Computed values

1. MgCu₂Ge in Fm3̄m, No. 225: PET-OMat-S (machine-learned potential) atomic volume 14.5 Å³ per atom
2. L11 PtCu, at p = 1.5 GPa: PBEsol atomic volume 13.3 Å³ per atom
3. Al₂BP₃ in I4̄m2, No. 119, under uniaxial strain of -1% in the [100] direction: PET-OMat-S (machine-learned potential) atomic volume 17.5 Å³ per atom
4. WVC2 in P-3m1: revPBE atomic volume 10.2 Å³ per atom
5. titanium in P6/mmm, No. 191: PET-OMAD-S (machine-learned potential) atomic volume 16.5 Å³ per atom [expt.: Ti (P63/mmc): volume = 17.66 Å³/atom (diffraction)]
6. BaRh₂P₂ in I4/mmm, No. 139: PBEsol atomic volume 19.2 Å³ per atom
7. BaAu₅ in P6/mmm, No. 191: PBE atomic volume 23.2 Å³ per atom [expt.: volume = 21.23 Å³/atom (diffraction)]
8. Ni3SnIn2 in P-6m2: MACE-MPA-0 (machine-learned potential) atomic volume 17.5 Å³ per atom
9. ordered Sc₀.₅Al₀.₅N in P4̄m2, No. 115: r²SCAN+rVV10 atomic volume 12.3 Å³ per atom
10. half-Heusler LuPtSb in F4̄3m, No. 216: LDA atomic volume 21.7 Å³ per atom
11. wurtzite zinc sulfide, under uniaxial strain of -0.5% in the [0001] direction: Stillinger-Weber (force field) atomic volume 19.7 Å³ per atom [expt.: unstrained ZnS (P63mc): volume = 19.81 Å³/atom (diffraction)]
12. ordered Na₁.₂₅Li₀.₇₅Te in P4̄3m, No. 215: PET-OMAD-S (machine-learned potential) atomic volume 28.5 Å³ per atom
13. ordered Ge₀.₅Si₀.₅C in R3m, No. 160, -3.6% (112̄0) biaxial strain: SevenNet-l3i5 (machine-learned potential) atomic volume 11.5 Å³ per atom
14. YPt₂Sn in Fm3̄m, No. 225: LDA atomic volume 18.5 Å³ per atom
15. antifluorite rubidium selenide in Fm3̄m, No. 225, -1.5% (001) biaxial strain: PET-OMat-S+D3(BJ) (machine-learned potential) atomic volume 41.7 Å³ per atom [expt.: unstrained Rb2Se (Fm-3m): volume = 42.97 Å³/atom (diffraction)]
16. rutile ZnF2 in P42/mnm: AM05 atomic volume 11.7 Å³ per atom [expt.: volume = 11.55 Å³/atom (diffraction)]